Computed values

compound, symmetry, case, theory, remark, result, measured
hexagonal niobium diboride, -, "Fe at the Nb position, site fraction 1/8", LDA, -, DOS near EF (about ±0.4 eV) 0.370 states/eV per atom; spin polarization ratio near the Fermi energy -3.78 %; total magnetization of the cell 2.564 μB; largest single-site spin moment (m_max) 2.392 μB, -
PtPdAgGa, P4mm, -, MS1, -, DOS near EF (about ±0.4 eV) 0.260 states/eV per atom, -
Ba3Ag8, Immm, "Pd substituting for Ag (site 3 of 4), 12.5% Pd", r2SCAN+SOC, -, DOS near EF (about ±0.4 eV) 0.354 states/eV per atom, -
beta1-AlCu3, -, -, HISS, -, DOS near EF (about ±0.4 eV) 0.207 states/eV per atom, -
AlWTa2C2, P3m1, "Zr at the Ta position (site 3 of 4), site fraction 1/16", PBEsol, "doubtful: the cells may differ in a second way, such as a distortion that only some of them made, so their differences needn't come from the stated change", DOS near EF (about ±0.4 eV) 0.354 states/eV per atom, -
Cu23LiPt8, P4/mmm, -, r²SCAN, -, DOS near EF (about ±0.4 eV) 0.443 states/eV per atom, -
AuPdCa2, P4/mmm, "Cd at the Ca position, site fraction 1/16", LDA, -, DOS near EF (about ±0.4 eV) 0.431 states/eV per atom, -
Pt2Nb2S6TeSe, Cm, -, BEEF-vdW, -, DOS near EF (about ±0.4 eV) 0.428 states/eV per atom; mixing energy relative to NbPtS3Se and NbPtS3Te in the Pm structure -3.908 meV atom⁻¹, -
ZnRhZrMg, F-43m, "neutral Zn monovacancy, 32-atom supercell", r²SCAN, -, DOS near EF (about ±0.4 eV) 0.653 states/eV per atom, -
Cr3Si-type PtTi3, -, -, r2SCAN+D3(BJ)+SOC, -, DOS near EF (about ±0.4 eV) 1.131 states/eV per atom, -
Al2B4SbAs5, Cm, -, HSE06, -, DOS near EF (about ±0.4 eV) 0.127 states/eV per atom, -
Ni4Pt3Co2, C2/m, -, HSE06, -, DOS near EF (about ±0.4 eV) 0.308 states/eV per atom; spin polarization ratio near the Fermi energy -28.67 %; largest single-site spin moment (m_max) 2.447 μB, -
WHfSi, Pnma, -, vdW-DF3-opt1, -, DOS near EF (about ±0.4 eV) 0.405 states/eV per atom, -
In4IrBa, Pmma, "Ge at the In position (next to 2 Ir), site fraction 1/16", HISS, -, DOS near EF (about ±0.4 eV) 0.224 states/eV per atom, -
Ir3Ru7, P-6m2, "Cu at the Ru position (site 1 of 4), 14.3% Cu doping", r²SCAN, -, DOS near EF (about ±0.4 eV) 0.888 states/eV per atom, -
IrGe4, P3121, "Mg at the Ge position (site 2 of 3), site fraction 1/24", HSE06, -, DOS near EF (about ±0.4 eV) 0.214 states/eV per atom, -
Cr2WNb, P4/mmm, "Mo at the W position, site fraction 1/8", r²SCAN, -, DOS near EF (about ±0.4 eV) 0.620 states/eV per atom, -
Ga4Pd3Ba, P4/mmm, "neutral Ba self-interstitial, 32-atom supercell", r2SCAN+SOC, -, DOS near EF (about ±0.4 eV) 0.436 states/eV per atom, -
Ga5Sr6N, R-3c, "neutral Ga monovacancy (3-fold site), 24-atom supercell", PBEsol, -, DOS near EF (about ±0.4 eV) 0.465 states/eV per atom, -
CrW6Mo2, Immm, -, HSE06, -, DOS near EF (about ±0.4 eV) 0.376 states/eV per atom; mixing energy relative to Mo8Cr and W8Cr in the I4/mmm structure -7.806 meV atom⁻¹, -
Heusler AlCo2Nb, Fm-3m, -, r²SCAN, -, DOS near EF (about ±0.4 eV) 0.244 states/eV per atom; spin polarization ratio near the Fermi energy 91.23 %; largest single-site spin moment (m_max) 1.179 μB, ordered moment 0.67 μB (for Co)
lautite (CuAsS), Pnma, "N substituting for S, 1 in 8", HSE06, -, DOS near EF (about ±0.4 eV) 0.136 states/eV per atom, -
cubic perovskite MoBaO3, -, "Na at the Ba position, 12.5% Na doping", rev-vdW-DF2, -, DOS near EF (about ±0.4 eV) 0.362 states/eV per atom, -
SnW2NbS8, P3m1, "neutral W monovacancy (site 2 of 2), 36-atom supercell", mBEEF, -, DOS near EF (about ±0.4 eV) 0.247 states/eV per atom, -
TiVMo2O6, R3, "Sc substituting for Ti, 1 in 4", PBEsol, doubtful, DOS near EF (about ±0.4 eV) 0.514 states/eV per atom; spin polarization ratio near the Fermi energy -7.00 %; total magnetization of the cell 4.264 μB; largest single-site spin moment (m_max) 1.061 μB, -
PtIr3, P4/mmm, "Pd at the Pt position, site fraction 1/8", HISS, -, DOS near EF (about ±0.4 eV) 0.772 states/eV per atom, -
Ti6AlAs2, P-62m, -, r²SCAN, -, DOS near EF (about ±0.4 eV) 0.539 states/eV per atom, -
pentaniobium trisilicide (Nb5Si3), P63/mcm, "Sc at the Nb position (8-fold site), site fraction 1/20", r2SCAN+rVV10, -, DOS near EF (about ±0.4 eV) 0.697 states/eV per atom, -
ThBrCl, P21/m, "S at the Br position, site fraction 1/8", rMS-RPBEl, -, DOS near EF (about ±0.4 eV) 0.456 states/eV per atom, -
Ga2PdRhSc4, R-3m, "Nb at the Sc position (next to 4 Ga, 3 Pd and 1 Rh), site fraction 1/16", r²SCAN, -, DOS near EF (about ±0.4 eV) 0.565 states/eV per atom, -
Ti4BaS8, R-3m, "Se at the S position (site 1 of 2), 12.5% Se doping", PBEsol, -, DOS near EF (about ±0.4 eV) 0.494 states/eV per atom, -
Sc3RuGa2Zn3, P-62m, -, r²SCAN, -, DOS near EF (about ±0.4 eV) 0.733 states/eV per atom; Voigt–Reuss–Hill shear modulus 34.58 GPa; E_Hill 92.62 GPa; elastic constant C11 130.1 GPa; elastic constant C12 71.20 GPa; elastic constant C13 84.20 GPa, -